{"formula": "CuPtCo", "sg": "P3m1, No. 156", "case": "(0001) in-plane biaxial strain of +3%", "xc": "GGA-PBE", "net magnetic moment [μB per atom]": 0.7}
{"formula": "ordered SnS0.5Se0.5", "sg": "R-3m, No. 166", "xc": "MACE-MPA-0 (machine-learned potential)", "bulk modulus [GPa]": 51}
{"formula": "Cd2MnSeTe2", "sg": "Imm2", "xc": "GGA-PBEsol", "remark": "doubtful: the gap is so narrow that the bands may be inverted", "hole mass (harmonic mean over directions) [m_e]": 0.106}
{"formula": "Zr3GeO8", "sg": "P4/mmm, No. 123", "case": "at p = 4.5 GPa", "xc": "B3LYP+D3(BJ)", "remark": "doubtful: the step to a band edge, which was taken from another method's bands, may not hold here", "theoretical band gap [eV]": 1.9}
{"formula": "orthorhombic SiSe2", "sg": "Ibam, No. 72", "case": "(100) in-plane biaxial strain of +0.5%", "xc": "LDA", "theoretical band gap [eV]": 1.3, "experimental value": "unstrained SiSe2 (phase not stated): band gap 2.4 eV"}
{"formula": "MoWS4", "case": "sheet", "xc": "GFN1-xTB (tight binding)", "mean electron effective mass [electron masses]": 0.49}
{"formula": "fluorite-type CoSi2", "sg": "Fm-3m", "case": "at 4.5 GPa", "xc": "LAK", "density of states within about 0.2 eV of the Fermi level [states/eV per atom]": 0.318, "mean Fermi velocity [10⁵ m/s]": 7.892}
{"formula": "HgTe", "sg": "F-43m", "case": "+0.8% uniaxial strain along [110]", "xc": "GGA-PBE", "lowest optical phonon at the zone centre (negative if imaginary) [cm⁻¹]": 95.79}
{"formula": "WFeBa2O6", "sg": "I4/mmm, No. 139", "xc": "PBE+U", "volume [Å³ per atom]": 14, "experimental value": "volume 13.38 Å³/atom (diffraction)"}
{"formula": "O3-type NaCrS2", "sg": "R-3m", "case": "-3% biaxial strain in the (0001) plane, other dimensions held", "xc": "B3LYP", "theoretical band gap [eV]": 2.6}
{"formula": "Fe2RuScO6", "sg": "R3, No. 146", "xc": "SevenNet-l3i5 (machine-learned potential)", "remark": "without LO-TO splitting", "highest zone-center phonon frequency [cm⁻¹]": 599}
{"formula": "Ge3As4", "sg": "P-43m, No. 215", "xc": "PET-OMat-S (machine-learned potential)", "bulk modulus [GPa]": 42}